monoclinic Bi3 P1 Te2 (C2/c, no. 15) by r2SCAN+rVV10, for the best-conducting or the mean polarisation => first plasmon energy Ep (best-conducting or mean polarisation) 16.09 eV
orthorhombic Si4 Ta1 Ti1 (Amm2, no. 38) by r2SCAN meta-GGA => formation energy -0.41 eV per atom
cubic As7 Bi1 Ga8 (F-43m, no. 216) by r2SCAN meta-GGA => κL along the highest-κ direction at room temperature (r2SCAN, BTE) 18.41 W/(m·K)
Ti7W8 (P42/mnm) by r2SCAN meta-GGA => shear modulus 60 GPa, modulus of elasticity 164 GPa
hexagonal Au1 Ba1 Zn1 (P6_3/mmc, no. 194) by r2SCAN meta-GGA => magnetic moment per atom 0.00 Bohr magnetons per atom
cubic Cd4 S3 Te1 (P-43m, no. 215), wavelength: 670, thickness: 2500, diameter: 30, bias: 5, gap: HSE06, bands: semilocal by HSE06, with r2SCAN's spin-orbit correction => theoretical band gap energy Eg of the photodiode material 1.53 eV
2H delafossite cuprous aluminate by r2SCAN meta-GGA => shear modulus 89 GPa, modulus of elasticity 230 GPa
Sb8Te3 (R-3m) by r2SCAN+rVV10 => luminous transmittance in daylight (10 nm film) 8 %, plasmonic figure of merit −ε′/ε″ at 633 nm 0.24, spectral reflectance at 633 nm 72 %, polarization-dependent reflectance difference (633 nm) 0 points, mean imaginary relative permittivity ε″ due to interband transitions in the 800–2500 nm range 51.4, average C_abs/V of a small sphere in water (λ = 700–1350 nm) 2.0 μm² per μm³
monoclinic As2 Hf2 O9 (C2/m, no. 12) by Boltzmann equation in the hybrid HSE06 => fractional contribution of the wave-like channel to κph at room temperature (BTE, HSE06 force constants) 7.32 %, ratio of largest to smallest principal lattice thermal conductivity at room temperature from the phonon Boltzmann equation at the HSE06 level 2.29, smallest eigenvalue of κ_lat (HSE06, phonon BTE, T = 300 K) 3.20 W/(m·K), mean ratio of phonon linewidth to phonon frequency at room temperature from the Boltzmann equation with HSE06 force constants 2.15 %, directionally averaged HSE06 κL at room temperature 5.26 W/(m·K)
orthorhombic Se1 Si2 (Cmcm, no. 63) by B3LYP (remark: without LO-TO splitting) => highest phonon wavenumber at q = 0 (without LO–TO splitting) 523 cm⁻¹
half-Heusler titanium cobalt antimonide, temperature: 300 by HSE06 hybrid DFT => phonon thermal conductivity in the direction of highest conductivity at room temperature from HSE06 Boltzmann transport calculations 26.87 W/(m·K), isotropic average of κl at room temperature in the absence of isotopic disorder (HSE06 Boltzmann transport calculation) 27.55 W/(m·K), 4ph share of the total scattering rate of heat-carrying phonons at room temperature (HSE06 phonon BTE) 3.0 %, MFP below which phonons contribute 50% of κ_lat at room temperature (HSE06, BTE) 83.2 nm, κL along a at room temperature (HSE06, BTE) 26.87 W/(m·K), lattice thermal conductivity along the b axis at room temperature from the Boltzmann transport equation with HSE06 26.87 W/(m·K) [observed: thermal conductivity = 25 W/(m K) (300 K)]
monoclinic Al2 O7 Si2 (C2/c, no. 15) by r2SCAN meta-GGA => percentage of the positive CTE contribution offset by negative-Grüneisen modes at room temperature (r2SCAN) 16 %, mean linear thermal expansion coefficient at room temperature within the full quasi-harmonic approximation (r2SCAN) 2.1 ppm/K
pyrochlore Lu2V2O7 (Fd-3m) by HSE06 hybrid DFT => theoretical bandgap energy 2.09 eV
BiGaO3 (Pcca) by r2SCAN meta-GGA => formation energy -1.67 eV per atom
monoclinic calcium monocarbide (C2/m, no. 12) by vdW-DF-cx => average volume per atom 21.7 A^3/atom
orthorhombic Rb1 Te1 Tl1 (Pnma, no. 62) by r2SCAN+U => mass per unit volume 5.66 g cm⁻³, decomposition energy ΔEd (compound minus competing phases) -30 meV/atom